Calculated properties

Task: estimate the PBEsol result for FePtNi (P3m1, #156) (+2% biaxial strain parallel to (0001)).
Answer: theoretical band gap 0.00 eV

Q: What does GW (G0W0@PBEsol) give for ordered Ge<sub>0.125</sub>Si<sub>0.875</sub> (Cm, #8) (starting from the P1 structure)?
A: The theoretical band gap is 0.99 eV.

Q: What does PBE give for a freestanding sheet of HfSnSe<sub>4</sub> (both in-plane lattice constants changed by -1%)?
A: The theoretical band gap is 0.00 eV.

Q: What does B3LYP give for cubic lead titanium oxide (Pm-3m, #221)?
A: The theoretical band gap is 3.09 eV.

Q: What does revPBE give for Ir2Co3AgAl6 (P-3m1)?
A: The theoretical band gap is 0.00 eV.

Q: What does revPBE give for ordered In<sub>0.5</sub>Al<sub>0.5</sub>N (Pmn2<sub>1</sub>, #31) (P = 6 GPa)?
A: The theoretical band gap is 1.15 eV.
Experiment gives In0.5Al0.5N (alloy, wurtzite, P63mc) an optical gap of 2.56 eV (film, sputtered on sapphire, degenerate n-type 10^20-10^21 cm-3, Burstein-Moss shifted).

Q: What does HSE06 give for ordered Sn<sub>0.2</sub>Si<sub>0.8</sub>C (R3m, #160) (+1.5% biaxial strain parallel to (0001))?
A: The theoretical band gap is 1.70 eV.

Q: What does PBE0 give for ScGaAlN<sub>3</sub> (P3m1, #156)?
A: The theoretical band gap is 3.30 eV.

Q: What does PBE give for Sn4SSe3 (Pm)?
A: The theoretical band gap is 0.62 eV.
Experimentally, Sn4SSe3 (alloy, Pnma) has a band gap of 0.99 eV (77 K).

Task: estimate the PBE+D3 result for Ga<sub>3</sub>AlN<sub>2</sub>As<sub>2</sub> (Cmm2, #35) (-2% biaxial strain parallel to (001)).
Answer: theoretical band gap 0.00 eV

Q: What does PBEsol give for alpha-quartz silicon dioxide (P = 5 GPa)?
A: The theoretical band gap is 5.90 eV.
When SiO2 (quartz, P3121) at ambient pressure is measured, the band gap is 9.0 eV (approximate).

Task: estimate the r2SCAN result for LaSi2NbO8 (I-4m2).
Answer: theoretical band gap 2.66 eV